Simulation summary

monoclinic MoWTa2S8 (Cm) (biaxially strained by +2.4% in the (001) plane) was studied in r2SCAN, where its DOS near EF (about ±0.4 eV) equals 0.369 states/eV per atom.

Pd3Ag3Sn2 (Pmm2) (+1% biaxial strain in the (001) plane) was studied in PBE, where its d_max from Sn to its first coordination shell equals 3.017 Å and its lattice strain perpendicular to the (001) planes equals -1.321 %.

When CuCl (F-43m) is measured, the highest zone-centre phonon is 166 cm⁻¹ (4.2 K, inelastic neutron scattering). Within PBEsol, wurtzite copper(I) chloride (remark: without LO-TO splitting) is found to have a highest optical phonon frequency at Γ of 274 cm⁻¹.

monoclinic TiZr3Hf2N6 (Cm) (biaxially strained by +1.5% in the (001) plane) was studied in PBEsol, where its DOS near EF (about ±0.4 eV) equals 0.356 states/eV per atom, its strain energy Es equals 8.386 meV/atom and its ⟨σ∥⟩ (tension positive) equals 7.908 GPa.

Experiment gives unstrained CdGa2O4 (Fd-3m) a band gap of 3.5 eV (powder, diffuse reflectance). rhombohedral cadmium gallate (R3m) (+3% shear, axes [1-100] and [0001]) was studied in HSE06@PBE, where its theoretical bandgap equals 2.98 eV.

Within PBE, tetragonal SnZrPb2O6 (P4/mmm) is found to have a formation energy of -1.93 eV per atom.

WP2 (Cmc21) was studied in r2SCAN, where its DOS near EF (about ±0.2 eV) equals 0.169 states/eV per atom and its energy relative to the C2/m phase equals -24.64 meV/atom.

Within PBEsol, tetragonal W2Si3C5 (I-4m2) (biaxially strained by -1% in the (001) plane) (remark: doubtful: the average over energy may be far from the value at the Fermi level itself, and can even change the other way) is found to have a DOS near EF (about ±0.2 eV) of 0.343 states/eV per atom.

Within PBEsol, trigonal Ga3P2As (P3m1) (pressurized to 4 GPa) is found to have a lowest Γ-point phonon frequency excluding acoustic modes (imaginary reported as negative) of 57.21 cm⁻¹, an average electronic part of the relative permittivity of 11.12 and a direction-averaged n(0) of 3.334.

Within PBE, rhombohedral AlBi2ScO6 (R3) is found to have a theoretical direct band gap of 3.466 eV.

Within SCAN, La3TiAl2O9 (P4/mmm) (remark: doubtful: it includes the strain energy of another functional's geometry) is found to have a formation energy of -3.65 eV per atom.

In experiments on C (diamond, Fd-3m), the highest zone-centre phonon is 1332 cm⁻¹ (single crystal, T2g, Raman). Within GFN1-xTB (tight binding), rhombohedral carbon (R-3m) (remark: without LO-TO splitting) is found to have a highest optical phonon frequency at Γ of 1504 cm⁻¹.

Within r²SCAN+SOC, TaNb2TiC3 (R3m) is found to have a theoretical bandgap of 0.00 eV.

tetragonal Ti4CN3 (P4/mmm) (uniaxial strain ∥ [001]: +2%, transverse dimensions constant) was studied in PBE, where its DOS near EF (about ±0.2 eV) equals 0.408 states/eV per atom, its strain energy Es equals 6.211 meV/atom and its tension-positive uniaxial stress equals 9.885 GPa.

Within PBE+D3(BJ), orthorhombic Mo2WNbSe8 (Imm2) (biaxially strained by -0.75% in the (010) plane) (remark: doubtful) is found to have a DOS near EF (about ±0.4 eV) of 0.268 states/eV per atom.

Within PBE, CuPt-type GaInAs2 (biaxially strained by +1.2% in the (0001) plane) is found to have an average volume per atom of 27.5 Å³/atom.

Within PET-OMat-S+D3(BJ) (machine-learned potential), trigonal Mo2W2Se5Te3 (P3m1) (remark: without LO-TO splitting) is found to have a highest optical phonon frequency at Γ of 324 cm⁻¹.

Within r2SCAN, orthorhombic calcium iodide (Pnnm) (under uniaxial strain of +0.8% in the [010] direction) (remark: without LO-TO splitting) is found to have a highest optical phonon frequency at Γ of 190 cm⁻¹.

Within r2SCAN, tetragonal CdNiSb3 (I4mm) (remark: doubtful) is found to have a DOS near EF (about ±0.2 eV) of 0.575 states/eV per atom.

monoclinic AlTi4Si3 (Pm) was studied in r2SCAN, where its DOS near EF (about ±0.2 eV) equals 0.504 states/eV per atom.

orthorhombic NiPt2Co (Pmmm) (biaxially strained by +3% in the (100) plane) was studied in PBEsol, where its DOS near EF (about ±0.2 eV) equals 1.199 states/eV per atom, its average Fermi velocity equals 3.074 10⁵ m/s, its spin polarization near the Fermi level equals -54.68 %, its maximum spin magnetic moment on a single atom equals 1.939 μ_B, its strain energy Es equals 32.48 meV/atom and its ⟨σ∥⟩ (tension positive) equals 12.98 GPa.

tetragonal CdPbRb2Cl6 (P4/mmm) was studied in r2SCAN (remark: doubtful: it includes the strain energy of another functional's geometry), where its formation energy equals -1.70 eV per atom.

Within PBE, Co2RuCu (P-6m2) is found to have a ρ of 9.760 g/cm³, a mean nearest-neighbour distance of 2.534 Å, a lattice parameter along the a axis of 2.599 Å, a cell length c of 8.215 Å and a ⟨d⟩ from the Ru site to its 12 NNs of 2.562 Å.

Within GLLB-SC, tetragonal ZnCdS2 (P-4m2) (biaxially strained by -1% in the (110) plane) is found to have a theoretical bandgap of 2.62 eV.